{"formula": "cubic SrSi₂", "observed": "volume = 23.04 Å³/atom (diffraction)", "xc": "PBE+D3(BJ)", "average volume per atom [Å³/atom]": 22.6}
{"formula": "SnReS₄", "sg": "P2/m", "case": "at 4 GPa", "xc": "rev-vdW-DF2", "average volume per atom [Å³/atom]": 18.6}
{"formula": "ZnGeSi₂N₄", "sg": "I4̄", "xc": "MACE-MPA-0 (machine-learned potential)", "average volume per atom [Å³/atom]": 11.6}
{"formula": "rock-salt HfC", "sg": "Fm3̄m", "xc": "r²SCAN", "average volume per atom [Å³/atom]": 12.4}
{"formula": "inverse perovskite Ca₃PbO", "observed": "volume = 22.77 Å³/atom (diffraction)", "xc": "r²SCAN", "average volume per atom [Å³/atom]": 22.8}
{"formula": "InBN₂", "sg": "R3m", "case": "at 8 GPa", "xc": "r²SCAN", "average volume per atom [Å³/atom]": 10.1}
{"formula": "RuGe₂", "sg": "Cmce", "case": "biaxially strained by +1% in the (001) plane", "xc": "GGA-PBEsol", "average volume per atom [Å³/atom]": 16.1}
{"formula": "GaN", "case": "-1% strain applied along the [11̄00] axis", "observed": "unstrained GaN (P63mc): volume = 11.52 Å³/atom (diffraction)", "xc": "GFN1-xTB (tight binding)", "average volume per atom [Å³/atom]": 12.9}
{"formula": "WSiC2", "sg": "P63mc", "case": "-3% uniaxial strain along [11-20]", "xc": "GGA-PBE", "average volume per atom [Å³/atom]": 11.6}
{"formula": "Al2AsSb", "sg": "R3m", "xc": "WC", "average volume per atom [Å³/atom]": 26.3}
{"formula": "TiSiC₂", "sg": "P3m1", "xc": "GGA-PBEsol", "average volume per atom [Å³/atom]": 11.1}
{"formula": "Ba₂GaSbS₆", "sg": "Fm3̄m", "xc": "PET-OMat-S (machine-learned potential)", "average volume per atom [Å³/atom]": 24.9}